Calculated properties

## 1T-HfS$_{2}$, nanosheet, 3 ML
HSE06@PBE results
VBM depth below vacuum: 6.86 eV

## orthorhombic GaIn$_{2}$P$_{2}$As in Imm2, orthorhombic, (100) face, thickness t = 6.2 Å
LDA results
electron affinity (EA): 4.75 eV

## orthorhombic SnGaCa$_{2}$ in Amm2, orthorhombic, neutral Ga monovacancy, supercell size: 28 atoms, reference: pure elements
PET-OMat-S (machine-learned potential) results
formation energy: 1.23 eV

## tetragonal InAgTe$_{2}$ in I-42d, tetragonal, (110) face, thickness t = 4.5 Å
PBE results
calculated E$_{gap}$: 1.51 eV
expt.: bulk InAgTe2 (I-42d): band gap 0.96 eV